Simulation summary

[DFT-PBEsol] CdVO3 (space group Cmmm): net magnetization = 0.2 μ_B/atom [lab value: CdVO3 (Pnma): net moment 0.2 μB/atom (roughly, at 2 K, by SQUID magnetometry, on a polycrystal)]
[DFT (LDA)] Li2In2SSe3 (space group C2): harmonic average of the effective mass of holes over crystal directions = 0.417 m₀
[PBEsol+D3] Ba2STe (space group R-3m), -1.5% isotropic strain within the (0001) plane: computed VBM–CBM gap = 1.2 eV
[PET-OMAD-S (machine-learned potential)] Ge11C3 (space group Cm): bulk elastic modulus = 95 GPa
[DFT-PBEsol] NaAgCl2 (space group P-3m1), (0001)-plane biaxial strain: -2.25%, cell clamped out of plane: electron effective mass m* = 0.39 m₀
[DFT (LDA)] Cu2SeTe (space group P-6m2), -1.6% uniaxial strain parallel to [0001] (remark: without LO-TO splitting): top zone-centre optical mode = 210 cm-1
[DFT-PBE] GeSi5C5Sn (space group Cm), [100], [010] shear strain component = +2.4%: density of states within about 0.4 eV of the Fermi energy = 0.090 states/eV per atom
[DFT-PBEsol] Ru2CoNiAl4 (space group Cmmm), -2% isotropic strain within the (001) plane: cell volume per atom = 12 Å^3/atom
[DFT-PBE] Ag5CuSn2 (space group Pmm2): unit-cell edge length a = 4.816 Å, cell length b = 5.949 Å, c lattice constant = 5.214 Å, calculated density = 9.341 g/cm3, ⟨d_NN⟩ = 2.925 Å, distance from copper to the closest atom in its first coordination shell = 2.924 Å
[DFT-PBEsol] ThCr2Si2-type BaCu2S2: cell volume per atom = 18 Å^3/atom [lab value: BaCu2S2 (Pnma): volume 19.51 Å³/atom (diffraction)]
[DFT-PBE] TaNb2FeC2 (space group P6_3/mmc): maximum site-projected spin moment = 1.900 Bohr magnetons
[DFT (r2SCAN)] GaS (gallium(II) sulfide), 2D form, lattice parameters set to GaSe values: computed VBM–CBM gap = 1.9 eV
[PBEsol+D3(BJ)] AlN (aluminum nitride), (0001)-plane biaxial strain: -2.4%, cell clamped out of plane (remark: without LO-TO splitting): top zone-centre optical mode = 768 cm-1 [lab value: AlN (F-43m): highest zone-centre phonon 646 cm⁻¹ (film, infrared spectroscopic ellipsometry)]
[DFT-PBE] GaAlAsSb (space group P3m1), +1.6% isotropic strain within the (0001) plane: lowest optical-branch frequency at the BZ center (negative for an imaginary mode) = 53.70 cm-1
[DFT-PBEsol] SnSSe, 2D form, uniaxial strain ε_xx = -2.4%, x ∥ shortest lattice vector: harmonic average of the effective mass of holes over crystal directions = 0.308 m₀, elastic strain energy = 5.089 meV/atom, uniaxial stress (tension positive) = -1.716 N/m
[GFN1-xTB (tight binding)] Ge3Si5 (space group P3m1), -1% isotropic strain within the (0001) plane: cell volume per atom = 23 Å^3/atom
[DFT-PBEsol] GaTaC2 (space group P6_3mc): heat of formation = 0.3 eV per atom
[DFT (r2SCAN)] cinnabar mercury telluride: cell volume per atom = 33 Å^3/atom [lab value: HgTe (F-43m): volume 33.85 Å³/atom (diffraction)]
[DFT-PBEsol] Mg3Zn5O8 (space group Pm): heat of formation = -2.0 eV per atom
[MACE-MPA-0 (machine-learned potential)] La2ScAlO6 (space group I4/m), -2% uniaxial strain parallel to [100]: cell volume per atom = 12 Å^3/atom
[DFT (r2SCAN)] Ti3PtSi4 (space group Pm): cell volume per atom = 15 Å^3/atom
[revTPSS] tetragonal calcium titanate: computed VBM–CBM gap = 2.4 eV [lab value: CaTiO3 (orthorhombic, Pnma): band gap 3.6 eV]
[MACE-MPA-0 (machine-learned potential)] Sc5InN6 (space group P2/m), -1% uniaxial strain parallel to [010] (remark: without LO-TO splitting): top zone-centre optical mode = 630 cm-1
[PET-MAD-S 1.6 (machine-learned potential)] ZrPtSi (space group Pnma): bulk elastic modulus = 165 GPa